DFT results

V5FeRu2 in Cmmm
functional: PET-OMat-S (machine-learned potential)
E_form: -0.2 eV atom⁻¹

BaInSb in P3m1
functional: PBEsol
K0: 33 GPa

Li2CdPbBr6 in R3
functional: optB88-vdW
wavenumber of the lowest-lying optical phonon at the Brillouin zone centre (negative if imaginary): 44.95 1/cm

KBa2BiO in P4/mmm
functional: PBEsol
V/N: 30 Å3/atom

B2NP in R3m, +1.5% biaxial strain in the (10-10) plane
functional: HSE06
lattice parameter c: 14.60 Å
density ρ: 3.110 g/cm3
average nearest-neighbour interatomic distance: 1.686 Å
distance from boron to the closest atom in its first coordination shell: 1.589 Å
first-shell B bond distance (max.): 1.990 Å
strain component in the direction normal to (10-10): -0.507 %

Ti3Pt3SnSi2 in Imm2
functional: PET-OMat-S (machine-learned potential)
V/N: 18 Å3/atom

CsCdTlCl6 in P312
functional: r2SCAN
effective mass of electrons: 1.22 m₀

Mg2AgAl in P63/mmc, on the lattice of Mg2PdAl
functional: MS-PBEl
DOS near EF (about ±0.2 eV): 0.272 states/eV per atom

MgVAsO2F8 in Cm
functional: DD-RSH-CAM
theoretical direct band gap: 8.046 eV

AuCuInGaTe2Se2 in P1
functional: r2SCAN
remark: doubtful: this method may have relaxed the cell to another structure than the given one
highest Gamma-point phonon wavenumber of the calculated cell: 234.9 1/cm

Zr3MoPt2 in P4/mmm
functional: HSE06
theoretical band gap Eg: 0.0 eV

MgTa2C in R3m
functional: PBEsol
remark: without LO-TO splitting
highest phonon wavenumber at q = 0 (without LO–TO splitting): 688 1/cm

2Ha-tantalum diselenide, +3.38% shear strain between [1-100] and [0001]
functional: LDA
DOS near EF (about ±0.2 eV): 0.833 states/eV per atom
strain energy per atom: 0.538 meV/atom
tangential stress: 0.243 GPa

Rb4Au4Se2TeS in Imm2
functional: vdW-DF3-opt1
theoretical direct band gap: 2.019 eV

In3GaAl2N6 in P3m1
functional: rev-vdW-DF2
theoretical direct band gap: 0.367 eV

cassiterite (tin dioxide), +3.6% biaxial strain in the (110) plane
functional: r2SCAN
a-axis length: 4.816 Å
lattice parameter c: 3.316 Å
density ρ: 6.516 g/cm3
average nearest-neighbour interatomic distance: 2.084 Å
distance from tin to the closest atom in its first coordination shell: 2.047 Å
first-shell Sn bond distance (max.): 2.142 Å
experiment: unstrained SnO2 (P42/mnm): density 6.99 g/cm³; unstrained SnO2 (cassiterite, P42/mnm): a = 4.738, c = 3.187 Å

BaMgAg2Al2 in P-3m1
functional: r2SCAN
DOS near EF (about ±0.2 eV): 0.421 states/eV per atom

chalcopyrite magnesium silicon nitride, +4.5% uniaxial strain along [110], other dimensions held
functional: HSE06+BSE
real part of the complex refractive index at 589 nm with excitonic effects: 2.163

MgFeF6 in R-3, +2.4% biaxial strain in the (0001) plane, other dimensions held
functional: PBEsol
remark: doubtful: two programs disagree under PBEsol
DOS near EF (about ±0.2 eV): 0.528 states/eV per atom
spin polarization ratio near the Fermi energy: 99.56 %
maximum atom-resolved spin moment: 3.164 μ_B

SrZn3In in I4mm
functional: r2SCAN
remark: without LO-TO splitting
highest phonon wavenumber at q = 0 (without LO–TO splitting): 172 1/cm

manganese(II) oxide (MnO) in R3m, on the lattice of CoO
functional: PBEsol+SOC
total magnetic moment per atom: 0.0 Bohr magnetons per atom

Cu2CdSnSeS3 in Cm
functional: MACE-MPA-0 (machine-learned potential)
modulus of rigidity (Hill average): 20.37 GPa
VRH-averaged elastic modulus E: 54.61 GPa
highest Gamma-point phonon wavenumber of the calculated cell: 306.9 1/cm
mixing enthalpy with respect to I-42m Cu2CdSnSe4 and I-42m Cu2CdSnS4: 0.091 meV/atom
polycrystalline Poisson's ratio ν (Hill average): 0.341
longitudinal sound speed in the polycrystalline material: 4.149 km s⁻¹

HfAu in P4/mmm
functional: r2SCAN
V/N: 19 Å3/atom

Si4GeSn3 in Cm, -1% uniaxial strain along [100]
functional: r2SCAN
V/N: 25 Å3/atom

3R-MoS2 in R3m, +1.2% shear strain between [1-100] and [0001]
functional: r2SCAN+D3(BJ)
remark: without LO-TO splitting
highest phonon wavenumber at q = 0 (without LO–TO splitting): 471 1/cm
experiment: unstrained MoS2 (P63/mmc): highest zone-centre phonon 470 cm⁻¹ (300 K, infrared reflectivity)

Al4N2PAs in P3m1
functional: r2SCAN
wavenumber of the lowest-lying optical phonon at the Brillouin zone centre (negative if imaginary): 69.45 1/cm

Al5As2Sb3 in I-4m2, -1% biaxial strain in the (001) plane
functional: PBEsol
strain energy per atom: 1.547 meV/atom
direction-averaged in-plane stress σip (positive for tension): -0.918 GPa

BaBiO2Cl in Cmcm
functional: PBEsol
E_form: -2.1 eV atom⁻¹

InGa2AsSb2 in P3m1, -2.4% biaxial strain in the (0001) plane
functional: HSE06
DOS near EF (about ±0.2 eV): 0.039 states/eV per atom

SrCaNI in P-3m1, -1.5% biaxial strain in the (0001) plane
functional: PBE0+SOC
theoretical direct band gap: 3.669 eV

Lu2SbTe in R3m
functional: vdW-DF-cx
E_form: -1.1 eV atom⁻¹

CdHgZnS3 in Cm
functional: r2SCAN
theoretical band gap Eg: 1.1 eV